Simulation summary

r2SCAN predicts that rhombohedral BeHg$_2$ZnTe$_4$ in R3m has a formation energy of -0.29 eV atom⁻¹.
r2SCAN predicts that rhombohedral Sn$_2$Si$_5$C$_6$Ge in R3m (pressurized to 7.5 GPa) has an a of 3.245 angstrom, a c-axis length of 57.97 angstrom, a density of 4.925 g/cm³, an average nearest-neighbor distance ⟨d$_{NN}$⟩ of 1.930 angstrom, a minimum first-shell distance around C of 1.802 angstrom and a maximum first-shell C–neighbour separation r$_{max}$ of 2.179 angstrom.
r2SCAN gives monoclinic Li$_3$BiO$_4$ in P2/c (remark: doubtful) a harmonic mean of the directional hole effective masses of 1.821 m_e.
rVV10 predicts that monoclinic C$_{10}$H$_{10}$Fe in P2$_1$/c (pressurized to 3 GPa) has a cell volume per atom of 7.7 Å3/atom.
HSE06 gives monoclinic AgCdGaTe$_3$ in Cc a relative energy taking the Cm atomic ordering with 71% unlike-species pairs as zero of -0.716 meV/atom.
vdW-DF-C09 predicts that rhombohedral indium gallium zinc oxide (InGaZnO$_4$) in R3m has a conduction-band effective mass of 0.19 m_e. In experiments on InGaZnO4 (R-3m), the electron mass is 0.2 m_e (Seebeck coefficient against carrier density).
r2SCAN predicts that orthorhombic Y$_2$Pt$_3$Pd$_3$ in Pmmm (+1% (001) biaxial strain) has a cell volume per atom of 17.4 Å3/atom.
WC predicts that trigonal CaTcF$_6$ in P312 has a formation energy of -2.87 eV atom⁻¹.
PBEsol predicts that orthorhombic CsRb$_3$P$_2$Br$_{10}$ in Pmm2 (pressurized to 1.5 GPa) (remark: doubtful) has a conduction-band effective mass of 0.53 m_e.
rSCAN gives CoCu4Al7 in Cmm2 (at 8 GPa) a density of electronic states g(E) within roughly 0.4 eV on either side of the Fermi level of 0.357 states/eV per atom.
r²SCAN+D3(BJ) gives trigonal Ta$_2$HfS$_2$Se$_4$ in P3m1 (pressurized to 1 GPa) an a of 3.456 angstrom, a c-axis length of 19.27 angstrom, a density of 7.668 g/cm³, an average nearest-neighbor distance ⟨d$_{NN}$⟩ of 2.573 angstrom, a minimum first-shell distance around Hf of 2.533 angstrom and a maximum first-shell Hf–neighbour separation r$_{max}$ of 2.535 angstrom.
r²SCAN+SOC gives tetragonal Hf$_3$MoC$_4$ in I4/mmm a formation energy of -0.83 eV atom⁻¹.
r²SCAN+rVV10 predicts that VSnS3Se in Pm (on the lattice of TaSnS3Se) has an average nearest-neighbor distance ⟨d$_{NN}$⟩ of 2.457 angstrom and a ⟨d$_{NN}$⟩ (V site, 6-fold coordination) of 2.483 angstrom.
GW (G0W0@PBEsol) gives tetragonal In$_2$SnF$_4$ in I4/mmm (using the In$_2$PbF$_4$ cell parameters) a calculated lowest direct band-gap energy E$_{dir}$ of 3.278 eV and a median energy of optical excitations of 5.234 eV.
PBEsol predicts that monoclinic Al$_3$Te$_2$Se$_2$ in C2/m (+0.75% (100) biaxial strain) has a cell volume per atom of 23.2 Å3/atom.
SevenNet-0 (machine-learned potential) predicts that tetragonal Ti$_5$MoCo$_4$ in P4/mmm (+2.25% (001) biaxial strain) has an energy difference ΔE with respect to the unstrained lattice of 5.272 meV/atom and a mean biaxial stress (tension positive) of 2.700 GPa.